* rubidium hexachlorostannate in Fm-3m, no. 225, fixed K2SnCl6 cell: BLYP calculated lowest direct band-gap energy E_dir 2.225 eV [expt.: unstrained Rb2SnCl6 (Fm-3m): optical gap 4.42 eV (powder, diffuse reflectance)]
* C8H2Cl4O4 in C2/m, no. 12: SevenNet-0+D3(BJ) (machine-learned potential) formation energy -0.5 eV/atom
* Sc4SbTe4 in C2/m, no. 12: DFT (PBEsol) average volume per atom 27 Å³ per atom
* KSbN2 in Fd-3m: PET-OMAD-S (machine-learned potential) average volume per atom 22 Å³ per atom
* Sc3InO in Pm-3m, no. 221, +1.5% [111] uniaxial strain, lateral dimensions fixed: SevenNet-0 (machine-learned potential) strain energy E_s 1.405 meV/atom, uniaxial stress (+ tensile, − compressive) 1.837 GPa
* C12H18Cd2Cl4N6Se2 in P-1, no. 2: PBEsol+D3 (remark: doubtful) electron effective mass 3.00 m₀
* PdNiSn4 in P4/mmm, +0.75% uniaxial strain along [001]: DFT (r2SCAN) cell length a 4.464 Å, cell parameter along the c axis 6.474 Å, density ρ 8.239 g/cm3, avg. NN distance r_NN 2.734 Å, smallest first-neighbour distance of tin 2.722 Å, longest Sn–neighbour distance in the first coordination sphere 3.357 Å
* CaPtPdGe2 in I-4m2, no. 119, fixed CaCoPdGe2 cell: DFT (r2SCAN) compression modulus 136 GPa
* ScTiRu in P-62m: DFT (r2SCAN) formation energy -0.4 eV/atom
* ScNaS2O8 in C2/m: HSE06+BSE ground-state direct-exciton binding energy 1.581 eV, lowest bright exciton energy 4.717 eV, photon energy at which the absorption coefficient reaches 10 μm⁻¹ 4.803 eV, reflectivity R(λ = 589 nm) 6.804 %, real part of the complex refractive index at 589 nm 1.706 [expt.: ScNaS2O8 (β): refractive index 1.569 (single crystal, at 589 nm, greatest principal value)]
* Co3Ni in P6_3/mmc, no. 194, uniaxial strain ε = -2.4% along [1-100]: DFT (r2SCAN) magnetic moment 1.5 μB/atom
* Zr2S in P6_3/mmc, no. 194, under 5 GPa: hybrid DFT (HSE06) average volume per atom 19 Å³ per atom